Computed values

We ran DFT (r2SCAN) on RuZr2B (P63/mmc) and found that its calculated band-gap energy is 0.00 eV.
When GaInPAs (R3m) is calculated with GW (G0W0@PBEsol), the calculated band-gap energy is 1.05 eV.
When α-MoB2 (P6/mmm) is calculated with DFT (PBE), the atomic volume is 8.8 A^3/atom. Experiment gives MoB2 (P6/mmm) a volume of 8.27 Å³/atom (diffraction).
We ran GFN1-xTB (tight binding) on zinc-blende AlP and found that its atomic volume is 21.5 A^3/atom.
When MgGeO3 ilmenite (pressure: 8 GPa) is calculated with DFT-LDA, the hole eff. mass (directional harmonic avg.) is 1.929 m₀.
We ran LDA (VWN) on ZnBeS2 (P3m1) (+1% uniaxial deformation along [0001]) and found that its calculated band-gap energy is 2.84 eV.
When NiPtAl (I4mm) is calculated with DFT (r2SCAN) (remark: doubtful: it includes the strain energy of another functional's geometry), the enthalpy of formation is -0.66 eV per atom.
When PbCa3 (Pm-3m) is calculated with DFT (PBE) (remark: doubtful: the cell and its end members may not have kept one structure), the mixing energy relative to Ca and Pb in the Fm-3m structure is -388.1 meV/atom.
When hexagonal MgB2 (pressure: 20 GPa) is calculated with DFT-LDA, the density of states N(E) averaged over approximately E_F ± 0.2 eV is 0.217 states/eV per atom, the average v_F is 8.760 10⁵ m/s, the orientationally averaged unscreened plasma frequency is 7.652 eV, the in-plane Drude plasma frequency is 7.627 eV, the Drude plasma frequency for light polarized along c is 7.701 eV and the direction-averaged ρλ is 8.051 10⁻¹⁶ Ω m². Experimentally, MgB2 (P6/mmm) has a plasma energy of 6.3 eV (roughly, along c, from the spectral weight below 1.7 eV, at room temperature, by ellipsometry and reflectivity, on a single crystal). Experimentally, MgB2 (P6/mmm) at ambient pressure has a plasma energy of 6.3 eV (in the basal plane, 295 K, ellipsometry and reflectivity).
We ran PET-MAD-S 1.6 (machine-learned potential) on zinc-blende InP (F-43m) (-0.75% isotropic strain within the (001) plane) and found that its E(ε) − E(0) is 0.745 meV/atom and its mean in-plane stress σ_∥ (positive = tensile) is -0.615 GPa.
We ran PET-OMAD-S (machine-learned potential) on B1 HfN (-2.4% isotropic strain within the (110) plane) and found that its E(ε) − E(0) is 21.41 meV/atom and its mean in-plane stress σ_∥ (positive = tensile) is -13.02 GPa.
We ran DFT (PBEsol) on TiSb2 (I4/mcm) and found that its a-axis lattice constant is 6.635 Å, its cell parameter along the c axis is 5.714 Å, its crystallographic density D_x is 7.694 g/cm³ and its mean NN distance is 2.866 Å. In experiments on it, a = 6.666, c = 5.817 Å (CuAl2 type).